First-principles data

ordered Cs0.5Rb0.25K0.25CdP in C2/m was studied in HSE06, where its calculated band gap Eg equals 0.95 eV.
A neutral Zn interstitial in SrZn4Ge3 in P4/mmm (vs. pure elements, 32 atoms/cell) was studied in AM05 (remark: doubtful: it includes the strain energy of another functional's geometry), where its energy of formation equals 0.68 eV.
Within r2SCAN+SOC, ScHf2N3 in P-3m1 is found to have a density of states within about 0.2 eV of the Fermi energy of 0.248 states/eV per atom.
Within LDA, a (0001)-oriented surface of NbMo6 in R-3m (d_slab = 12.7 Å) (remark: doubtful: it includes the strain energy of another functional's geometry) is found to have a surface formation energy of 3.78 J/m^2.
Within HISS, Al substituting for Ga (next to 1 Ga, 1 S and 2 Te) in a sheet of Ga3TeSeS (16.7% Al) is found to have a calculated widest gap in the density of states around EF of 2.690 eV and a calculated HOMO-LUMO gap of 2.690 eV.
Within r2SCAN, a neutral Se-on-Sn antisite (next to 5 S and 1 Se) in W2Sn2S7Se in Cm (36-atom cell, from the pure elements) is found to have an energy of formation of 1.88 eV.
The neutral Ca vacancy in CaLa2In in P4/mmm (vs. pure elements, 32 atoms/cell) was studied in r2SCAN, where its energy of formation equals 0.54 eV.
A (100) film of Al2BP3 (about 7 Å thick, orientation given in the ordered crystal's axes, with arsenic in place of the outermost phosphorus) was studied in r2SCAN, where its electron affinity (EA) equals 4.64 eV.
Within BEEF-vdW, Ge substituting for Ta in Ta2N in P-31m (1 in 18) is found to have a density of states within about 0.4 eV of the Fermi energy of 0.368 states/eV per atom.
Within r2SCAN+D3(BJ), hexagonal mercuric oxide (remark: doubtful: two programs disagree under rev-vdW-DF2) is found to have a calculated widest gap in the density of states around EF of 1.404 eV and a calculated HOMO-LUMO gap of 1.404 eV. In experiments on HgO (Pnma), the band gap is 1.9 eV (powder).
Within vdW-DF3-opt2, NiAu4Cu3 in Pmmm is found to have a density of states within about 0.4 eV of the Fermi energy of 0.482 states/eV per atom.
Cr7Co in P4/mmm (dopant pair: middle) was studied in r2SCAN (remark: doubtful: the cells may be in different spin or electronic states, so their differences needn't come from the stated change), where its pair interaction energy (negative = attractive) equals 4.133 eV.